Computed values

We ran PBEsol on LaCN2Cl in P21/m (+3% biaxial strain parallel to (001)) and found that its theoretical band gap E_g is 3.20 eV.
We ran PBEsol on a sheet of antimony (Sb) (biaxially strained in plane by -1%) and found that its theoretical band gap E_g is 0.00 eV.
When Cd3Se2Te in P3m1 is calculated with mBJ, the theoretical band gap E_g is 1.31 eV.
When TaNbO5 in Pmc21 is calculated with r²SCAN, the theoretical band gap E_g is 2.27 eV.
When hexagonal lithium phosphide (+1% biaxial strain parallel to (11-20)) is calculated with HSE06, the theoretical band gap E_g is 1.37 eV.
We ran HSE06 on ZrTiI8 in C2 (-1% biaxial strain in the (100) plane) and found that its theoretical band gap E_g is 1.94 eV.
When InGaSb2 in P3m1 is calculated with PBE0 (remark: doubtful: the step to a band edge, which was taken from another method's bands, may not hold here), the theoretical band gap E_g is 0.20 eV. In the lab, Ga0.5In0.5Sb (alloy, F-43m) shows a band gap of 0.43 eV.
We ran HSE06 on hexagonal diamond Si in P63/mmc and found that its theoretical band gap E_g is 1.00 eV. Experimentally, it has an optical gap of 1.2 eV (4H, single crystal).
When Rb2AuCuO2 in C2/m is calculated with PBE+U+D4, the theoretical band gap E_g is 1.64 eV.
When Hg3Bi2 in P-3m1 (in the unit cell of Au3Bi2) is calculated with PBEsol, the theoretical band gap E_g is 0.00 eV.
We ran PBEsol on AlSc4N5 in I4/m and found that its theoretical band gap E_g is 0.17 eV.
We ran HSE06 on wurtzite AlN in P63mc (-2.25% uniaxial strain along [11-20]) and found that its theoretical band gap E_g is 5.73 eV. Measurements on unstrained AlN (2H, P63mc) find a band gap of 6.2 eV (300 K).
When LiBaBi in P-62m (-1% strain applied along the [0001] axis) is calculated with PBE+D3, the theoretical band gap E_g is 0.43 eV.
We ran HSE03 on ε-iron monosilicide (-1.6% strain applied along the [111] axis) (remark: doubtful: the step to a band edge, which was taken from another method's bands, may not hold here) and found that its theoretical band gap E_g is 1.21 eV. Experiment gives unstrained FeSi (P213) a band gap of 0.04 eV (approximate value, correlation-induced gap).
We ran r²SCAN on Zn2VAsO7 in C2/m (C2/m order with 100% unlike pairs) and found that its theoretical band gap E_g is 2.79 eV.
When NbTi3O8 in Pmm2 is calculated with r²SCAN, the theoretical band gap E_g is 0.00 eV.
When In6GaSbAs6 in R3m is calculated with revTPSS, the theoretical band gap E_g is 0.00 eV.
We ran GW (G₀W₀@PBEsol) on α-germanium selenide and found that its theoretical band gap E_g is 0.85 eV. When it is measured, the band gap is 1.0 eV (single crystal, optical absorption).
We ran PBE0@PBE on colquiriite LiCAF and found that its theoretical band gap E_g is 10.66 eV. In experiments on LiCaAlF6 (P-31c), the band gap is 12.65 eV (Li2ZrF6 type).
When MnCoNi2 in Pmmm is calculated with PW91 (remark: not the ground state), the theoretical band gap E_g is 0.00 eV.
We ran LDA on Sn4S5Se3 in R3m (+0.8% biaxial strain parallel to (0001)) and found that its theoretical band gap E_g is 0.43 eV. Measurements on unstrained SnS1.25Se0.75 (alloy, P-3m1) find an optical gap of 1.71 eV (300 K, piezoreflectance).
We ran GW (G₀W₀@PBE) on In4Se3S in P3m1 (remark: doubtful: differences from other cells or methods may come from unequal k-meshes, smearings or other settings) and found that its theoretical band gap E_g is 0.94 eV.
We ran LAK on Mo4GaSe8 in F-43m (+1.6% biaxial strain parallel to (001)) (remark: doubtful: so small a gap may close between the k-points) and found that its theoretical band gap E_g is 0.08 eV.
When Cu3Au-type ZnPt3 (in the unit cell of MnPt3) is calculated with PBE, the theoretical band gap E_g is 0.00 eV.